Computed values

- ordered Mg0.5Zn0.5O in P4/mmm, tetragonal, under biaxial strain of -3% in the (001) plane: LDA+U V/N 8.9 Å³ per atom
- high-temperature clinoenstatite (MgSiO3) in C2/c, monoclinic, under biaxial strain of +0.5% in the (010) plane: PET-OMat-S (machine-learned potential) V/N 10.6 Å³ per atom [observed: unstrained MgSiO3 (Pbca): volume 10.42 Å³/atom (diffraction)]
- rosiaite-type SrSb2O6, under biaxial strain of -1.5% in the (0001) plane: GGA-PBE V/N 14.8 Å³ per atom [observed: unstrained SrSb2O6 (P-31m): volume 14.35 Å³/atom (294 K, diffraction)]
- fcc Co: GGA-PBEsol V/N 10.4 Å³ per atom [observed: volume 11.13 Å³/atom (291 K, diffraction)]
- Fe2P-type Pd2Si: MACE-MPA-0 (machine-learned potential) V/N 14.5 Å³ per atom [observed: volume 13.94 Å³/atom (diffraction)]
- 2H-WS2 in P6_3/mmc, hexagonal, under biaxial strain of +1.5% in the (0001) plane: r2SCAN+rVV10 V/N 18.6 Å³ per atom [observed: unstrained WS2 (P63/mmc): volume 17.68 Å³/atom (diffraction)]
- TiTaSiGe in Pmm2, orthorhombic: GGA-PBEsol V/N 15.5 Å³ per atom
- ordered Zr0.5Ti0.5S2 in P-4m2, tetragonal: WC V/N 18.9 Å³ per atom
- RuCo4Si10 in I4/mmm, tetragonal, under biaxial strain of +2% in the (001) plane: GGA-PBE V/N 13.4 Å³ per atom
- ordered Cd0.75Zn0.25S0.75Se0.25 in P3m1, trigonal: PET-MAD-S 1.6 (machine-learned potential) V/N 24.7 Å³ per atom
- Ag2CuSn in Pmm2, orthorhombic, under biaxial strain of +1% in the (001) plane: MACE-MPA-0 (machine-learned potential) V/N 18.0 Å³ per atom
- ZnSn3O4 in I4mm, tetragonal: PBE+D3(BJ) V/N 17.0 Å³ per atom
- Y2SiWO8 in I-4, tetragonal, ε_[001] = +1.5%, uniaxial: PET-OMat-S (machine-learned potential) V/N 12.0 Å³ per atom
- ordered TiGaSn0.5Ge0.5 in P4mm, tetragonal: GGA-PBEsol V/N 17.6 Å³ per atom
- Zr4Ti3N7 in C2/m, monoclinic, under biaxial strain of +1% in the (001) plane: GGA-PBEsol V/N 10.9 Å³ per atom
- ordered Ga0.5Al0.5N in P3m1, trigonal, ordering with P3m1 symmetry, 12% of pairs unlike: GGA-PBE V/N 11.2 Å³ per atom
- SnZnS2 in Pm, monoclinic, under biaxial strain of -3% in the (010) plane: LDA V/N 22.1 Å³ per atom
- Mg2CdPAs in P3m1, -1.2% biaxial strain in the (0001) plane: SevenNet-l3i5 (machine-learned potential) V/N 21.0 Å³ per atom
- AuScZn2 in Fm-3m, cubic: SevenNet-l3i5 (machine-learned potential) V/N 16.7 Å³ per atom
- Li3Co2NiO6 in C2/m, +1.6% biaxial strain in the (001) plane: GGA-PBEsol V/N 8.2 Å³ per atom
- LiGe2N3 in Cmc2_1, orthorhombic: GGA-PBEsol V/N 11.1 Å³ per atom
- ordered Sn0.4Si0.6C in R3m, rhombohedral: MACE-MPA-0 (machine-learned potential) V/N 12.8 Å³ per atom
- In2GaAlSbAs3 in Cm, -4.5% uniaxial strain along [100]: PET-OMat-S (machine-learned potential) V/N 27.5 Å³ per atom
- ZrNbSi2 in Pmmm: GGA-PBE V/N 17.0 Å³ per atom
- TaIrAl2 in I-4m2, tetragonal, ε_[110] = -2.4%, uniaxial: GGA-PBEsol V/N 14.9 Å³ per atom
- Sn3S2Se in P-3m1, trigonal: r²SCAN V/N 25.4 Å³ per atom
- L11 PtPd in R-3m, at 3 GPa: GGA-PBEsol V/N 14.6 Å³ per atom
- SnSi5C6 in P3m1, trigonal, under biaxial strain of +1.2% in the (0001) plane: GFN1-xTB (tight binding) V/N 11.8 Å³ per atom
- La2BiTiO6 in P4/mmm, tetragonal, at a pressure of 8 GPa: GGA-PBE V/N 14.3 Å³ per atom
- Ru, at a pressure of 8 GPa: EAM (force field) V/N 13.4 Å³ per atom [observed: Ru (P63/mmc) at ambient pressure: volume 13.57 Å³/atom (diffraction)]
- Y2InPb5 in I4/mmm, tetragonal: MACE-MPA-0 (machine-learned potential) V/N 28.5 Å³ per atom
- ZrSiO4 in Cmmm, orthorhombic: r²SCAN V/N 10.3 Å³ per atom [observed: ZrSiO4 (I41/amd): volume 10.90 Å³/atom (diffraction)]